Simulation summary

MgFeF4 (100) surface in Cmmm, no. 65, t_film = 10.0 Å by PBEsol -> highest spin moment of any atom 3.454 μB
HfZrTi2O8 in C222, no. 21, neutral O vacancy defect (VO) (next to 2 Ti and 1 Zr), calculated in a cell of 36 atoms by r2SCAN -> highest spin moment of any atom 0.206 μB
MnP2GeSe6 in C2, no. 5, freestanding sheet, 2-layer stack by PBE -> highest spin moment of any atom 4.095 μB
Na8Li4Mn2BrCl15 in P-4m2, no. 115 by PBEsol -> highest spin moment of any atom 4.446 μB
HfSSe in P-3m1, no. 164, neutral S vacancy defect (VS), calculated in a cell of 24 atoms by PBE0 -> highest spin moment of any atom 0.007 μB
Ta3VZr4C4N4 in P3m1 by PBEsol (remark: doubtful) -> highest spin moment of any atom 0.163 μB
alpha-chromium(III) oxide by PBEsol -> highest spin moment of any atom 2.130 μB [observed: ordered moment = 2.8 μB (for Cr, 4.2 K)]
FeCoMn2 (110) surface in F-43m, no. 216, t_film = 4.0 Å by PBEsol -> highest spin moment of any atom 3.623 μB
MgHgZn2Te4 in P-4m2, no. 115, vanadium at the Zn position, sublattice concentration 1/8 by PBE -> highest spin moment of any atom 2.423 μB
cubic cobalt hexafluorozirconate by HSE06 -> highest spin moment of any atom 2.683 μB
4H-barium manganite in P6_3/mmc, no. 194 by PBEsol (remark: not the ground state) -> highest spin moment of any atom 2.388 μB [observed: BaMnO3 (P63cm): ordered moment = 1.31 μB (for Mn, at 1.7 K, by neutron diffraction, on a powder)]
LaFe4Sb12 in Im-3, no. 204 by PBEsol -> highest spin moment of any atom 0.243 μB
Li2MgMn3O8 in R-3m, no. 166 by PW91 -> highest spin moment of any atom 2.820 μB [observed: Li2MgMn3O8 (cation-ordered cubic spinel, P4332): ordered moment = 3 μB (powder, for Mn, 1.8 K, SQUID magnetisation isotherm up to 7 T)]
Na2MnCl4 (010) surface in Pbam, no. 55, t_film = 18.1 Å by PBE -> highest spin moment of any atom 4.465 μB
GaAl4P5 in Cm, no. 8, neutral P vacancy defect (VP) (site 2 of 5), calculated in a cell of 30 atoms by r2SCAN+D3(BJ) -> highest spin moment of any atom 0.103 μB
defect chalcopyrite cadmium gallium selenide, Tl at the Cd position (TlCd), sublattice concentration 1/5 by TPSS -> highest spin moment of any atom 0.179 μB
Ge4CoSi11 in Cm, no. 8, near configuration by HSE03 -> highest spin moment of any atom 1.534 μB
InAlO3 in R3c, no. 161, Zn at the Al position (ZnAl), sublattice concentration 1/8 by PBEsol -> highest spin moment of any atom 0.093 μB
MnBi2Se2Te2 in R3m by rev-vdW-DF2 -> highest spin moment of any atom 4.200 μB
KNdO2 (11-20) surface in R-3m, no. 166, t_film = 7.2 Å by PBE -> highest spin moment of any atom 2.824 μB
rutile manganese(II) fluoride by PBE -> highest spin moment of any atom 4.883 μB [observed: ordered moment = 5 μB (rutile, for Mn)]
Mg2TaMoO6 in R3, no. 146 by PW91 (remark: not the ground state) -> highest spin moment of any atom 2.266 μB
NiAs2O6 in P-31m, (11-20) surface, 9.7 Å film by PBE -> highest spin moment of any atom 1.614 μB
ScInAlN3 in P3m1, neutral Sc vacancy, 24-atom cell by r2SCAN -> highest spin moment of any atom 0.183 μB